{"formula": "CuAl2-type In2Cu", "sg": "No. 140", "xc": "vdW-DF-C09", "volume [Å³/atom]": 19.5}
{"formula": "AgCuBi2S2Te2", "sg": "No. 5", "xc": "PBEsol", "volume [Å³/atom]": 28.8}
{"formula": "RbScS2", "sg": "No. 194", "xc": "PBEsol", "volume [Å³/atom]": 23.4, "lab value": "RbScS2 (R-3m): volume = 23.98 Å³/atom (293 K, diffraction)"}
{"formula": "Ga2AlP3", "sg": "No. 156", "xc": "GFN1-xTB (tight binding)", "volume [Å³/atom]": 22.1}
{"formula": "PdAuAgIn", "sg": "No. 119", "xc": "MACE-MPA-0 (machine-learned potential)", "volume [Å³/atom]": 17.9}
{"formula": "cobalt(II) oxide", "sg": "No. 36", "xc": "SevenNet-l3i5 (machine-learned potential)", "remark": "doubtful: it relaxed to a cell whose proportions differ from the given one's by over 8%", "volume [Å³/atom]": 12.2, "lab value": "CoO (Fm-3m): volume = 9.68 Å³/atom (diffraction)"}
{"formula": "GaSiO3", "sg": "No. 162", "xc": "PET-OMat-S (machine-learned potential)", "volume [Å³/atom]": 11.8}
{"formula": "cubic boron arsenide", "sg": "No. 216", "xc": "GFN1-xTB (tight binding)", "volume [Å³/atom]": 13.1, "lab value": "volume = 13.63 Å³/atom (diffraction)"}
{"formula": "ordered Mg0.25Zn0.75O", "sg": "No. 215", "xc": "r2SCAN", "volume [Å³/atom]": 11.8}
{"formula": "Ba2PbSnSe3S", "sg": "No. 6", "xc": "optPBE-vdW", "volume [Å³/atom]": 32.6}
{"formula": "Ti3Fe3Ir3InGa2", "sg": "No. 44", "xc": "r2SCAN", "volume [Å³/atom]": 13.7}
{"formula": "BaZnTe2O7", "sg": "No. 40", "xc": "SevenNet-l3i5 (machine-learned potential)", "volume [Å³/atom]": 14.9, "lab value": "volume = 14.12 Å³/atom (296 K, diffraction)"}
{"formula": "HfCuIn", "sg": "P63mc", "xc": "PET-OMat-S (machine-learned potential)", "volume [Å³/atom]": 18.8}
{"formula": "InGa2AlP4", "sg": "No. 121", "xc": "PET-MAD-S 1.6 (machine-learned potential)", "volume [Å³/atom]": 21.6}
{"formula": "Rh2PtSn", "sg": "No. 123", "xc": "PBEsol", "volume [Å³/atom]": 15.2}
{"formula": "Ta2V2WCr", "sg": "No. 99", "xc": "r²SCAN+rVV10", "volume [Å³/atom]": 14.9}